C44: theory against experiment

Lu3Al5O12 (Ia-3d)
- calculated, DFT-r2SCAN: 119 GPa
- experiment: 115 GPa

hcp Cd (P63/mmc)
- calculated, r²SCAN+D3(BJ): 16.04 GPa
- calculated, DFT-r2SCAN: 15.9 GPa
- calculated, DFT (LDA): 22.1 GPa
- experiment: 19.8 GPa (hexagonal, single crystal, 298 K)
- experiment: 18.5 GPa (hexagonal, single crystal, 293 K, isothermal)
- experiment: 20.4 GPa (single crystal, 298 K)

trigonal Se (P3121)
- calculated, PET-OMat-S+D3(BJ) (machine-learned potential): 29.98 GPa
- calculated, DFT-r2SCAN: 14.22 GPa
- calculated, DFT-PBE: 12.09 GPa
- experiment: 18.3 GPa (single crystal)
- experiment: 14.9 GPa (hexagonal, single crystal, 300 K)
- experiment: 14.8 GPa (trigonal, single crystal, 298 K)

wakefieldite (YVO4)
- calculated, DFT-HSE06: 50.1 GPa
- calculated, PET-OMat-S+D3(BJ) (machine-learned potential): 41.96 GPa
- calculated, DFT-r2SCAN: 49.98 GPa
- experiment: 48.2 GPa (zircon, 300 K, ultrasonic)